Compound & Space group & Functional & Remark & Volume [Å³ per atom] & experiment \\
\hline
ordered Cs$_{0.2}$Rb$_{0.8}$I & R$\bar{3}$m & PET-OMat-S (machine-learned potential) & - & 54.1 & - \\
Au$_4$InTlK$_2$I$_8$ & P222 & PET-MAD-S 1.6 (machine-learned potential) & - & 38.7 & - \\
Au4Cu4In & I4/m & PET-OMat-S (machine-learned potential) & doubtful: it relaxed to a cell whose proportions differ from the given one's by over 8% & 15.9 & - \\
Cd$_2$Th & P6/mmm & PET-OMat-S (machine-learned potential) & - & 26.0 & - \\
AuAgIn & I4mm & GGA-PBEsol & - & 18.6 & - \\
Ta2NbMo3Co15Pt3 & P1 & r²SCAN & doubtful & 12.4 & - \\
SnAg$_3$Ba & I4mm & GGA-PBEsol & - & 25.1 & - \\
Si3Ge2C & Cmc21 & r²SCAN & - & 16.8 & - \\
SnZnNa$_2$S$_4$ & I$\bar{4}$2m & GGA-PBEsol & - & 24.5 & - \\
SnPtNi & P2$_1$/m & PET-OMat-S (machine-learned potential) & - & 16.6 & - \\
ordered Ba$_{0.5}$Sr$_{0.5}$Fe$_2$Se$_4$ & P4/m & r²SCAN & not the ground state & 25.0 & - \\
SrN & C2/m & r2SCAN+rVV10 & - & 21.1 & - \\
ordered MnCo$_2$Si$_{0.75}$Ge$_{0.25}$ & Pm$\bar{3}$m & GGA-PBEsol & - & 10.9 & - \\
LiVSi2O6 & C2/c & r²SCAN & - & 10.5 & volume 10.33 Å³/atom (diffraction) \\
La2SeF2Cl2 & R-3m & vdW-DF2 & - & 24.4 & - \\
Mg2HgZnSeS3 & Cm & HSE & - & 23.5 & - \\